[PBE] IrV2NbO8 [C2/m]: density ρ = 6.623 g/cm3, ⟨dNN⟩ = 1.955 Å, a = 9.418 Å, cell parameter along the b axis = 5.789 Å, c = 4.737 Å, β (conventional cell) = 91.00 °
[rev-vdW-DF2] tetragonal SnSe (tin monoselenide) [P4/nmm, tetragonal]: density ρ = 5.965 g/cm3, ⟨dNN⟩ = 2.892 Å, a = 5.145 Å, c = 4.158 Å, mean Se-site bond distance (CN = 4) = 2.892 Å; vs observed: SnSe (Pnma): density 6.179 g/cm³ (273 K)
[PBE] LaMnCuGe2 [I-4m2]: density ρ = 7.060 g/cm3, ⟨dNN⟩ = 2.655 Å, a = 4.231 Å, c = 10.58 Å, mean Cu-site bond distance (CN = 4) = 2.502 Å
[PBEsol] lutetium hafnate pyrochlore: density ρ = 10.09 g/cm3, ⟨dNN⟩ = 2.095 Å, a = 10.25 Å, mean Hf-site bond distance (CN = 6) = 2.048 Å; vs observed: Lu2Hf2O7 (disordered fluorite, Fm-3m): density 9.4 g/cm³ (approximate value)
[PBE] trigonal S (sulfur) [P3_221, trigonal]: density ρ = 1.566 g/cm3, ⟨dNN⟩ = 2.071 Å, c = 4.406 Å, mean S-site bond distance (CN = 2) = 2.071 Å; vs observed: S (S8 molecular solid, Fddd): density 2.07 g/cm³ (298 K)
[PBEsol] cubic CeBaNaAsO6 [F-43m, cubic]: density ρ = 5.790 g/cm3, ⟨dNN⟩ = 2.103 Å, a = 8.147 Å, mean As-site bond distance (CN = 6) = 1.864 Å
[PBEsol] cubic ZnReTaHf [F-43m, cubic]: density ρ = 15.35 g/cm3, ⟨dNN⟩ = 2.780 Å, a = 6.419 Å, mean Hf-site bond distance (CN = 8) = 2.780 Å
[PBE+D3(BJ)] orthorhombic ordered Cd0.5Zn1.5SnO3 [Pmm2, orthorhombic], P = 6 GPa: density ρ = 7.178 g/cm3, ⟨dNN⟩ = 2.069 Å, min. Zn–1NN distance = 1.944 Å, longest Zn–X distance (X = first-shell neighbor) = 2.190 Å, relative change in volume ΔV/V0 = -21.34 %
[PBEsol] CsCu2Br3 [Cmcm]: density ρ = 4.763 g/cm3, ⟨dNN⟩ = 2.626 Å, a = 10.40 Å, cell parameter along the b axis = 12.76 Å, c = 5.249 Å, mean first-shell distance ⟨R⟩ for the Br site = 2.480 Å; vs observed: a = 9.871, b = 12.348, c = 5.813 Å (diffraction, on the paper's own axes)
[PBEsol] tetragonal PbTi2Li4SiO10 [P-4m2, tetragonal]: density ρ = 4.275 g/cm3, ⟨dNN⟩ = 1.829 Å, a = 6.693 Å, c = 4.498 Å, mean Pb-site bond distance (CN = 4) = 2.047 Å
[LDA] trigonal Ta2GeC [P3m1, trigonal]: density ρ = 11.41 g/cm3, ⟨dNN⟩ = 2.155 Å, a = 3.156 Å, c = 7.534 Å, mean first-shell distance ⟨R⟩ for the Ta site = 1.998 Å
[r2SCAN] fcc palladium hydride, +1.6% (001) biaxial strain: density ρ = 10.24 g/cm3, ⟨dNN⟩ = 2.001 Å, min. Pd–1NN distance = 2.001 Å, longest Pd–X distance (X = first-shell neighbor) = 2.086 Å, out-of-plane strain ε⊥ for the (001) orientation = -2.565 %
[PBEsol] 3C-silicon carbide [F-43m, cubic]: density ρ = 3.225 g/cm3, ⟨dNN⟩ = 1.886 Å, a = 4.355 Å, mean C-site bond distance (CN = 4) = 1.886 Å; vs observed: density 3.2 g/cm³ (3C, 300 K), a = 4.35 Å (fcc)
[PBEsol] A15 GaMo3, +2.4% (110) biaxial strain: density ρ = 9.717 g/cm3, ⟨dNN⟩ = 2.539 Å, min. Ga–1NN distance = 2.718 Å, longest Ga–X distance (X = first-shell neighbor) = 2.801 Å, out-of-plane strain ε⊥ for the (110) orientation = -1.821 %
[PBEsol] LiBiS2 [R-3m]: density ρ = 5.598 g/cm3, ⟨dNN⟩ = 2.722 Å, a = 3.925 Å, c = 18.68 Å, mean Bi-site bond distance (CN = 6) = 2.808 Å
[r2SCAN] rhombohedral LiScF4 (lithium scandium tetrafluoride) [R-3m, rhombohedral]: density ρ = 3.217 g/cm3, ⟨dNN⟩ = 2.103 Å, a = 3.675 Å, c = 16.93 Å, mean Li-site bond distance (CN = 8) = 2.284 Å
[rev-vdW-DF2] orthorhombic SbBN2 [Pmmn, orthorhombic]: density ρ = 5.692 g/cm3, ⟨dNN⟩ = 1.637 Å, a = 2.712 Å, cell parameter along the b axis = 4.784 Å, c = 7.221 Å, mean Sb-site bond distance (CN = 3) = 2.308 Å
[rVV10] monoclinic ordered TiS0.25SeTe0.75 [Pm, monoclinic]: density ρ = 5.271 g/cm3, ⟨dNN⟩ = 2.613 Å, a = 6.243 Å, cell parameter along the b axis = 3.591 Å, c = 12.97 Å, β (conventional cell) = 91.40 °
[PBEsol] CaCl2-type VO2 [Pnnm]: density ρ = 4.762 g/cm3, ⟨dNN⟩ = 1.907 Å, a = 4.539 Å, cell parameter along the b axis = 4.539 Å, c = 2.807 Å, shortest distance between vanadium and a neighbouring atom = 1.907 Å; vs observed: VO2 (P21/c): density 4.68 g/cm³
[r2SCAN] Sr3HfSn2O9 [P4/mmm]: density ρ = 6.704 g/cm3, ⟨dNN⟩ = 2.203 Å, a = 4.086 Å, c = 12.21 Å, mean Sn-site bond distance (CN = 6) = 2.038 Å
[PBE] CoRh2O4 [Fd-3m], -1.5% biaxial strain in the (001) plane: density ρ = 7.051 g/cm3, ⟨dNN⟩ = 1.993 Å, min. Co–1NN distance = 1.967 Å, longest Co–X distance (X = first-shell neighbor) = 1.967 Å, out-of-plane strain ε⊥ for the (001) orientation = 1.664 %
[PBEsol] D019 V3Sn [P63/mmc]: density ρ = 7.479 g/cm3, ⟨dNN⟩ = 2.589 Å, a = 5.578 Å, c = 4.475 Å, mean V-site bond distance (CN = 12) = 2.760 Å; vs observed: a = 5.694, c = 4.555 Å (diffraction)
[r2SCAN] orthorhombic SnHfO4 [P2_12_12, orthorhombic]: density ρ = 8.322 g/cm3, ⟨dNN⟩ = 2.030 Å, a = 4.845 Å, cell parameter along the b axis = 5.199 Å, c = 5.724 Å, mean Sn-site bond distance (CN = 6) = 2.078 Å
[PBEsol] trigonal ordered Zr0.5Hf0.5Mo2N3 [P-3m1, trigonal]: density ρ = 9.823 g/cm3, ⟨dNN⟩ = 2.181 Å, a = 2.892 Å, c = 17.22 Å, mean Hf-site bond distance (CN = 6) = 2.254 Å
[LDA] tetragonal TaAlCa2O6 [P4/mmm, tetragonal]: density ρ = 5.659 g/cm3, ⟨dNN⟩ = 2.015 Å, a = 3.844 Å, c = 7.628 Å, mean Ca-site bond distance (CN = 12) = 2.725 Å
[PBE+D3(BJ)] ScB3N4 [Pmm2]: density ρ = 2.607 g/cm3, ⟨dNN⟩ = 1.501 Å, a = 2.633 Å, cell parameter along the b axis = 6.040 Å, c = 5.344 Å, mean Sc-site bond distance (CN = 3) = 1.901 Å
[PBEsol] CsNdTe2 [R-3m]: density ρ = 5.517 g/cm3, ⟨dNN⟩ = 3.306 Å, a = 4.594 Å, c = 26.30 Å, mean Cs-site bond distance (CN = 6) = 3.772 Å; vs observed: a = 4.614, c = 26.539 Å (diffraction)
[PBEsol] TaTi2C2N [P-3m1]: density ρ = 8.630 g/cm3, ⟨dNN⟩ = 2.150 Å, a = 3.060 Å, c = 7.468 Å, mean Ta-site bond distance (CN = 6) = 2.196 Å
[PBEsol] NbTa3O8 [C2/m]: density ρ = 9.050 g/cm3, ⟨dNN⟩ = 2.010 Å, a = 9.883 Å, cell parameter along the b axis = 5.739 Å, c = 4.942 Å, β (conventional cell) = 90.02 °
[LDA] cubic SnZrSrBaO6 [F-43m, cubic], -2% (001) biaxial strain: density ρ = 6.691 g/cm3, ⟨dNN⟩ = 2.171 Å, min. Sn–1NN distance = 1.987 Å, longest Sn–X distance (X = first-shell neighbor) = 2.058 Å, out-of-plane strain ε⊥ for the (001) orientation = 1.220 %
[r²SCAN+D3(BJ)] orthorhombic AlB3P4 [Imm2, orthorhombic]: density ρ = 2.116 g/cm3, ⟨dNN⟩ = 1.911 Å, a = 3.343 Å, cell parameter along the b axis = 14.42 Å, c = 5.969 Å, mean first-shell distance ⟨R⟩ for the P site = 1.913 Å
[PBEsol] tetragonal InGe [I-4m2, tetragonal]: density ρ = 7.091 g/cm3, ⟨dNN⟩ = 2.816 Å, a = 5.433 Å, c = 2.974 Å, mean In-site bond distance (CN = 6) = 2.869 Å